Computed values

Crystal  Space group  experimental value  Theory  Band gap Eg including spin-orbit coupling (r2SCAN) [eV]
Ag2CrO4  Pnma  optical gap = 1.8 eV (at room temperature, by optical absorption, on a single crystal)  r²SCAN + spin-orbit coupling  1.46
SrZn2(AsO4)2  P21/c, no. 14  -  r²SCAN + spin-orbit coupling  3.76
NaYSn2Cl8  P2/m, no. 10  -  r²SCAN + spin-orbit coupling  3.30
C24H28N4O4  P-1, no. 2  -  r²SCAN + spin-orbit coupling  2.81
CdSbS2Br  C2/m  -  r²SCAN + spin-orbit coupling  1.82
In2Se3  Cc, no. 9  In2Se3 (alpha (3R), rhombohedral layered, R3m): band gap = 1.25 eV (300 K, scanning tunnelling spectroscopy)  r²SCAN + spin-orbit coupling  1.00
RhSCl  P3m1, no. 156  -  r²SCAN + spin-orbit coupling  1.38
Ga(NH3)3F3  P21/c, no. 14  -  r²SCAN + spin-orbit coupling  5.86
C8H10Li4O13  C2221  -  r²SCAN + spin-orbit coupling  5.00
Ba2LaPaO6  P21/c  -  r²SCAN + spin-orbit coupling  3.39
Na3LaP2  P-3m1, no. 164  -  r²SCAN + spin-orbit coupling  1.42
C16H24CoKO10  R3  -  r²SCAN + spin-orbit coupling  4.58
C17H12O4  P-1, no. 2  -  r²SCAN + spin-orbit coupling  2.79
PdS2O7  P21/c, no. 14  -  r²SCAN + spin-orbit coupling  1.20
Li2TiS3  C2/m, no. 12  -  r²SCAN + spin-orbit coupling  1.00
Ba8Hf3Sb4O24  I4/mmm, no. 139  -  r²SCAN + spin-orbit coupling  4.16
SrPt(SO4)2  C2/m, no. 12  -  r²SCAN + spin-orbit coupling  2.22
Cs4B9Se9  P-1, no. 2  -  r²SCAN + spin-orbit coupling  2.78
HgAl2TeSe3  P1, no. 1  -  r²SCAN + spin-orbit coupling  1.63
TlSeS2  P1, no. 1  -  r²SCAN + spin-orbit coupling  0.81
Ca2P2Se6  R-3, no. 148  -  r²SCAN + spin-orbit coupling  2.65
MgCd2WO6  P21/c, no. 14  -  r²SCAN + spin-orbit coupling  2.97
RbBeCl3  Cmc21  -  r²SCAN + spin-orbit coupling  6.27
Ba2CaTe3  P-3m1, no. 164  -  r²SCAN + spin-orbit coupling  1.60
CaGa2SnO6  R-3  -  r²SCAN + spin-orbit coupling  3.95
Ca3SnBr8  R-3m, no. 166  -  r²SCAN + spin-orbit coupling  2.54
BaSiSe3  P21/c, no. 14  -  r²SCAN + spin-orbit coupling  2.66
TlInSiF6  P3m1, no. 156  -  r²SCAN + spin-orbit coupling  4.00
Rb3La2YO6  C2/m, no. 12  -  r²SCAN + spin-orbit coupling  3.84
TlSbBr4  C2/c, no. 15  -  r²SCAN + spin-orbit coupling  2.38
Li4UO5  I4/m, no. 87  -  r²SCAN + spin-orbit coupling  1.94
LaCuMgS3  P21/m  -  r²SCAN + spin-orbit coupling  1.10